WAs [No. 63], -3% biaxial strain parallel to (001) by TM -> calculated electronic band gap 0.00 eV
Co3CuAl2 [P3m1] by EAM (force field) (remark: doubtful: it relaxed to a cell whose proportions differ from the given one's by over 8%) -> lowest q = 0 optical phonon frequency ν_opt (minus sign if imaginary) 44.65 1/cm
UAsTe [No. 139] by LDA -> average volume per atom 23.0 Å^3/atom; vs experiment: volume = 24.79 Å³/atom (diffraction)
Zr₃Ni₂Cu [No. 123] by MS0 (remark: doubtful: it includes the strain energy of another functional's geometry) -> formation energy per atom -0.28 eV/atom
Cu₂Ga₂S₃Te [No. 5] by r2SCAN -> incompressibility 75 GPa
C₄H₁₆B₅NO₁₁ [No. 1], +1.5% biaxial strain parallel to (001) by r2SCAN+rVV10 (remark: doubtful: the cell isn't fully relaxed) -> calculated electronic band gap 5.98 eV
VRuMn₂ [No. 123] by PBEsol (remark: not the ground state) -> density 9.009 g/cm^3, mean NN distance 2.515 Å, a-axis lattice constant 3.557 Å, lattice constant c 3.816 Å, ⟨dNN⟩ (Mn site, 12-fold coordination) 2.577 Å
VRuIrSi3 [Pmm2] by r2SCAN -> formation energy per atom -0.47 eV/atom